Computed values

According to GGA-PBEsol, ordered K0.5Na0.5F (space group R-3m) has a mean atomic volume of 22.9 Å³/atom.
At the GFN1-xTB (tight binding) level, Nb7Pt (space group P4/mmm) shows a mean atomic volume of 18.3 Å³/atom.
According to r²SCAN, ordered In0.5Ga0.5BSb2 (space group Amm2) has a mean atomic volume of 24.6 Å³/atom.
According to PBE0, ordered Cs1.5K0.5AuP (space group Pm) has a mean atomic volume of 34.1 Å³/atom.
According to vdW-DF-cx, SrPdH2 (space group R-3m) has a mean atomic volume of 16.7 Å³/atom.
According to LDA, hexagonal gallium(II) telluride (space group P63/mmc) has a mean atomic volume of 29.3 Å³/atom. Measurements on GaTe (C2/m) find a volume of 29.94 Å³/atom (diffraction).
According to SCAN+rVV10, RuPd5 (space group P-62m) (+3% uniaxial strain along [11-20]) has a mean atomic volume of 14.6 Å³/atom.
At the BLYP level, In3Al2GaP6 (space group C2/m) shows a mean atomic volume of 20.4 Å³/atom.
At the PET-OMAD-S (machine-learned potential) level, gallium(III) phosphide (GaP) (space group P63/mmc) shows a mean atomic volume of 16.7 Å³/atom. When GaP (F-43m) is measured, the volume is 20.24 Å³/atom (diffraction).
At the PET-OMat-S+D3(BJ) (machine-learned potential) level, 1T-HfS2 (space group P-3m1) (+1% biaxial strain in the (0001) plane) shows a mean atomic volume of 21.8 Å³/atom.
At the r²SCAN+SOC level, V2Ir3Sn (space group P4/mmm) shows a mean atomic volume of 14.8 Å³/atom.
According to r²SCAN+D3(BJ), TiTa2V3N6 (space group P3m1) has a mean atomic volume of 9.4 Å³/atom.